compound; symmetry; case; theory; remark; result; experiment
aluminum antimonide; No. 136; using the GaSb cell parameters; HISS; without LO-TO splitting; highest zone-center phonon frequency 354 cm-1; unstrained AlSb (F-43m): highest zone-centre phonon = 319 cm⁻¹ (infrared reststrahlen reflectivity)
Pb2CsFrF6; No. 225; -; r²SCAN; doubtful: the cell and its end members may not have kept one structure; energy of mixing from FrPbF3 and CsPbF3 in the Pm-3m structure 0.159 meV/atom; -
Al2GaBN4; No. 82; at p = 9 GPa; GGA-PBEsol; -; volume 9 Å³/atom; -
InSiP; No. 160; -; GGA-PBEsol; -; "shear modulus (Hill average) 39.38 GPa; Young's modulus (Hill average) 99.96 GPa; elastic constant C11 126.2 GPa; elastic constant C12 46.79 GPa; elastic constant C13 36.68 GPa"; -
LuY2K3Te6; No. 12; -; GGA-PBEsol; -; bulk modulus 30 GPa; -
AgPd; No. 187; -; revTPSS; -; "density of states within about 0.2 eV of the Fermi level 0.485 states/eV per atom; mean Fermi velocity 6.651 10⁵ m/s; Drude plasma energy (mean over directions) 6.336 eV; Drude plasma energy (in the basal plane) 6.560 eV; Drude plasma energy (along c) 5.863 eV; resistivity times mean free path, ρλ (mean over directions) 8.888 10⁻¹⁶ Ω m²"; -
ordered TlGaS0.5Se1.5; No. 160; -; r2SCAN+D3(BJ); -; "density 6.382 g/cm³; mean distance to the nearest neighbour 2.548 Å; lattice constant a 3.873 Å; lattice constant c 49.10 Å; mean distance from the Tl site to its 4 nearest neighbours 2.653 Å"; -
antiperovskite InSc3N; -; -; HISS; -; density of states within about 0.2 eV of the Fermi level 0.413 states/eV per atom; -